{"compound": "RuPbO3S", "space_group": "Amm2", "method": "PBEsol", "calculated band gap Eg [eV]": 0.00}
{"compound": "ordered Si0.5Sn0.5", "space_group": "P63mc", "method": "PBE", "calculated band gap Eg [eV]": 0.20}
{"compound": "LiNa2ClBr2", "space_group": "P3m1", "system": "(0001) in-plane biaxial strain of -3%, no out-of-plane cell relaxation", "method": "GW (G0W0@LDA)", "calculated band gap Eg [eV]": 6.67}
{"compound": "ilmenite NbLiO3", "method": "PBE", "calculated band gap Eg [eV]": 3.96, "experimental value": "NbLiO3 (R3c): band gap 4.0 eV (approximate value)"}
{"compound": "lanthanum scandium iron oxide La2ScFeO6", "space_group": "P4/mmm", "method": "HSE06", "calculated band gap Eg [eV]": 0.00}
{"compound": "PbCdSSe", "space_group": "R3m", "system": "fixed CdHgSSe cell", "method": "HSE06", "calculated band gap Eg [eV]": 1.30}
{"compound": "CuAlCl4", "space_group": "P-42c", "method": "HSE06", "calculated band gap Eg [eV]": 4.52, "experimental value": "optical gap 4.3 eV (powder, diffuse reflectance edge)"}
{"compound": "intermetallic WMoPt3Al7", "space_group": "P312", "system": "(11-20) biaxial strain, ε = -1.5%", "method": "PBE", "calculated band gap Eg [eV]": 0.00}
{"compound": "cinnabar-type HgSe", "space_group": "P3221", "system": "(0001) biaxial strain, ε = +0.75%", "method": "GW (G0W0@PBE)", "calculated band gap Eg [eV]": 1.16, "experimental value": "unstrained HgSe (F-43m): band gap 0.0 eV (zero-gap material)"}
{"compound": "Ca2Pb3SnSb2", "space_group": "P-4m2", "system": "+2.25% shear strain between [110] and [001]", "method": "LDA", "calculated band gap Eg [eV]": 0.00}
{"compound": "sodium lanthanum ruthenium oxide NaLaRu2O6", "space_group": "Amm2", "system": "(001) in-plane biaxial strain of +3%, no out-of-plane cell relaxation", "method": "PBEsol", "calculated band gap Eg [eV]": 0.00}
{"compound": "h-BN", "system": "shear strain of +2.25% between the [11-20] and [1-100] directions", "method": "PBE+D2", "calculated band gap Eg [eV]": 3.53, "experimental value": "unstrained BN (hexagonal, P63/mmc): band gap 6.4 eV (approximate)"}
{"compound": "K2LiLuCl6", "space_group": "R-3m", "method": "r2SCAN+rVV10", "calculated band gap Eg [eV]": 5.67}
{"compound": "moissanite-6H (SiC)", "system": "initial space group P63mc, form 1", "method": "GW (G0W0@PBE)", "calculated band gap Eg [eV]": 2.87, "experimental value": "band gap 3.0 eV (6H, 300 K)"}
{"compound": "platinum palladium nickel silicide Pt2PdNiSi4", "space_group": "Pm", "system": "(100) biaxial strain, ε = +2.4%", "method": "PBE", "calculated band gap Eg [eV]": 0.00}
{"compound": "lead selenide PbSe", "space_group": "Cmcm", "system": "+2.4% strain along [100], no Poisson relaxation", "method": "LDA", "calculated band gap Eg [eV]": 0.72, "experimental value": "unstrained PbSe (phase not stated): band gap 0.27 eV (300 K, direct, at L point)"}
{"compound": "Ag3In", "space_group": "P-3m1", "system": "+2.4% biaxial strain in the (0001) plane", "method": "PBEsol", "calculated band gap Eg [eV]": 0.00}
{"compound": "Ti2NBr", "space_group": "P-6m2", "system": "(0001) biaxial strain, ε = -1%", "method": "r2SCAN", "calculated band gap Eg [eV]": 0.00}
{"compound": "CuLiIBr", "space_group": "R3m", "method": "r2SCAN", "calculated band gap Eg [eV]": 1.57}
{"compound": "magnesium phosphide Mg3P2", "space_group": "P-3m1", "method": "r2SCAN0", "calculated band gap Eg [eV]": 2.77, "experimental value": "Mg3P2 (Ia-3): band gap 1.6 eV (approximate value)"}
{"compound": "InNO4", "space_group": "P3221", "method": "PBE", "calculated band gap Eg [eV]": 1.50}
{"compound": "intermetallic TaCu", "space_group": "R-3m", "method": "rSCAN", "calculated band gap Eg [eV]": 0.00}
{"compound": "Ga3Al2InN3P3", "space_group": "P31m", "system": "-1.5% biaxial strain in the (11-20) plane", "method": "MS2", "calculated band gap Eg [eV]": 0.00}
{"compound": "hexagonal NiTe", "system": "(0001) biaxial strain, ε = +1%", "method": "PW91", "calculated band gap Eg [eV]": 0.00}
{"compound": "Mg6O4SeS", "space_group": "P-3m1", "method": "PBE+D3(BJ)", "calculated band gap Eg [eV]": 0.00}
{"compound": "ordered Sn0.25Si0.75C", "space_group": "P3m1", "method": "LDA", "calculated band gap Eg [eV]": 1.06}
{"compound": "ScInSi2O7", "space_group": "C2", "system": "+2.25% shear strain between [010] and [001]", "method": "PBE", "calculated band gap Eg [eV]": 3.65}
{"compound": "ordered Cd0.2Hg0.4Zn0.4Te", "space_group": "Imm2", "system": "uniaxial [100] strain of +0.75%", "method": "r2SCANh", "calculated band gap Eg [eV]": 1.05}
{"compound": "Cd2PI", "space_group": "P3m1", "method": "HSE06@PBE", "calculated band gap Eg [eV]": 0.84}
{"compound": "orthorhombic FeS2", "method": "HSE06", "calculated band gap Eg [eV]": 2.17}
{"compound": "AsTaSe4", "system": "sheet", "method": "PBEsol", "calculated band gap Eg [eV]": 0.00}
{"compound": "ordered TiS1.75Te0.25", "space_group": "Pm", "system": "(001) biaxial strain, ε = -1%", "method": "PBE+D3(BJ)", "calculated band gap Eg [eV]": 0.00}